{"compound": "HT-lithium cobalt oxide", "system": "+4.5% axial strain in the [0001] direction", "method": "DFT-LDA", "atomic volume [Å³/atom]": 7.8, "expt.": "unstrained LiCoO2 (R-3m): volume = 8.06 Å³/atom (diffraction)"}